Formula  Space group  System  measured  Theory  Remark  Result
Bi2SSeCl2  P3m1  Sb substituting for Bi (next to 3 Cl and 3 Se), 1 in 8  -  r2SCAN0  -  calculated largest gap near E_F 2.836 eV; calculated HOMO-LUMO gap 2.836 eV
Ga₆AlN₇  Cm  -  -  LDA  -  calculated largest gap near E_F 2.017 eV; calculated HOMO-LUMO gap 2.017 eV
Ga₇P₆As  R3m  -  -  HSE12  -  calculated largest gap near E_F 2.250 eV; calculated HOMO-LUMO gap 2.250 eV
ordered LaCd₀.₅Zn₀.₅AsO  P4̄m2  neutral F interstitial defect, supercell size: 32 atoms  -  HSE  doubtful: the cell, or its vacuum, may be too small for this result  calculated largest gap near E_F 0.984 eV; calculated HOMO-LUMO gap 0.000 eV
chromium antimony triselenide (CrSbSe₃)  Pnma  Sn on the Sb site, 1 in every 8 substituted  undoped CrSbSe3 (Pnma): band gap 0.7 eV (polycrystal, resistivity against temperature)  revPBE0  -  calculated largest gap near E_F 0.932 eV; calculated HOMO-LUMO gap 0.589 eV; total magnetization of the cell 23 Bohr magnetons; maximum site-projected spin moment 3.160 Bohr magnetons
NaSnGaF₆  P312  neutral F vacancy defect, supercell size: 27 atoms  -  r²SCAN  -  calculated largest gap near E_F 1.642 eV; calculated HOMO-LUMO gap 1.121 eV
Pb₄Cd₃S₅Te₂  Cm  Cl on the S site (site 2 of 5), x_Cl = 20%  -  EV93  -  calculated largest gap near E_F 0.843 eV; calculated HOMO-LUMO gap 0.000 eV
ordered Hg₀.₂₅Zn₀.₇₅Se  Pmn2₁  Cl on the Se site (site 1 of 3), 1 in every 16 substituted  -  r²SCAN  -  calculated largest gap near E_F 0.985 eV; calculated HOMO-LUMO gap 0.000 eV
Mg2BeCd3Te6  P3m1  -  -  DD-RSH-CAM  -  calculated largest gap near E_F 2.310 eV; calculated HOMO-LUMO gap 2.310 eV
CsB3H3  Fm-3m  -  -  HSE  -  calculated largest gap near E_F 5.162 eV; calculated HOMO-LUMO gap 5.162 eV
ordered CdSe₀.₅Te₀.₅  Cm  -  -  HSE  -  calculated largest gap near E_F 1.138 eV; calculated HOMO-LUMO gap 1.138 eV
Ga₃Al₃PSb₅  Pmm2  neutral Al vacancy defect (site 3 of 3), supercell size: 24 atoms  -  mTASK  -  calculated largest gap near E_F 0.646 eV; calculated HOMO-LUMO gap 0.000 eV